MgZrNi2 (space group P4/mmm, #123), P4/mmm order with 67% unlike pairs; PET-OMat-S (machine-learned potential); volume: 15.3 Å³/atom
Hf3TiO8 (space group Pmmm, #47), at 3 GPa; r2SCAN+rVV10; theoretical smallest direct gap: 2.100 eV
Ti3Co5 (space group Cmmm, #65), +1% uniaxial strain along [001]; BEEF-vdW; magnetic moment: 0.11 μB/atom
CV2 (space group P-3m1, #164), +1% biaxial strain in the (11-20) plane; r2SCAN; volume: 10.9 Å³/atom [measured: unstrained CV2 (Pbcn): volume = 10.99 Å³/atom (diffraction)]
Cd3Be2STe4 (space group Cm, #8); PET-OMAD-S (machine-learned potential); bulk modulus: 49 GPa
CeNF (space group R-3m, #166), +3.6% shear strain between [1-100] and [0001]; r2SCAN (remark: doubtful); electron effective mass: 6.46 m_e
ScAgCuAl (space group F-43m); PBEsol; formation energy: -0.36 eV/atom
NaHg2GaS4 (space group I-42m, #121), +1.5% biaxial strain in the (001) plane; HSE06; volume: 24.7 Å³/atom